Nb3Mo5 in Fmmm
functional: DFT-PBEsol
calculated E_gap: 0.0 eV

HfTi₂GeC₄ in #156
functional: DFT-HSE06
calculated E_gap: 1.4 eV

Y₂ScRh₃Ni₃In₃ in #44
functional: DFT-PBEsol
calculated E_gap: 0.0 eV

TiVCu2Ge4 in P4mm
functional: HSE12
calculated E_gap: 0.0 eV

CsSbO₂ in #15
functional: r²SCAN+rVV10
calculated E_gap: 2.6 eV

Sr₄Au₂AsP in #10
functional: DFT-PBEsol
calculated E_gap: 0.2 eV

BrCl in #63, -0.5% isotropic strain within the (100) plane
functional: PBE0
calculated E_gap: 4.0 eV

ScAlN₂ in #115, -1% isotropic strain within the (110) plane
functional: DFT-HSE06
calculated E_gap: 3.3 eV

LaSb₂O₄I in #123
functional: LAK
calculated E_gap: 1.2 eV

Nb₃As in #223
functional: optPBE-vdW
calculated E_gap: 0.0 eV
experimental value: Nb3As (Ti3P type, P42/n): band gap = 0 eV (a metal, no gap)

Ti₆Nb₃NiPd₂ in #65, +1.12% shear deformation between [100] and [001]
functional: DFT-HSE06
calculated E_gap: 0.0 eV

CsRbIn₂O₂ in #8
functional: DSH
calculated E_gap: 1.8 eV

BaPbBO₃Br in #143, -1.2% isotropic strain within the (0001) plane
functional: DFT-HSE06
calculated E_gap: 5.2 eV

rock-salt ScP in Fm-3m
functional: DFT-HSE06
calculated E_gap: 0.0 eV
experimental value: band gap = 1.1 eV (p to d gap)

HfPtSSe₃ in #156, P = 1.5 GPa
functional: DFT-PBEsol
calculated E_gap: 0.0 eV

AgNO₃ in #167
functional: HSEsol
calculated E_gap: 3.4 eV

Y₃Sc₂InN₆ in #10
functional: DFT-HSE06
calculated E_gap: 1.6 eV

YInO3 in R3c
functional: DFT-r2SCAN
calculated E_gap: 3.3 eV
experimental value: YInO3 (P63cm): band gap = 3.8 eV (powder, diffuse reflectance edge)

LaYCu₂ in #38
functional: DFT-HSE06
calculated E_gap: 0.0 eV

Mg₅S₃Se₂ in #8, -2.4% isotropic strain within the (001) plane
functional: AK13
calculated E_gap: 5.4 eV

chalcopyrite CuGaSe₂, -0.5% isotropic strain within the (100) plane
functional: DFT-HSE06
calculated E_gap: 1.4 eV
experimental value: unstrained CuGaSe2 (chalcopyrite, I-42d): band gap = 1.65 eV (direct)

Ga₂SiTe in #122, [001] axis strained uniaxially by -2%
functional: DFT-HSE06
calculated E_gap: 1.4 eV

Ba₂RuTlO₆ in #225, lattice fixed to that of Ba₂RuAlO₆
functional: DFT (LDA)
calculated E_gap: 0.0 eV

FeC₂N₂S₂ in #12, [100] axis strained uniaxially by +0.75%
functional: DFT (LDA)
remark: not the ground state
calculated E_gap: 0.0 eV
experimental value: unstrained FeC2N2S2 (C2/m): band gap = 3.2 eV (powder, diffuse reflectance)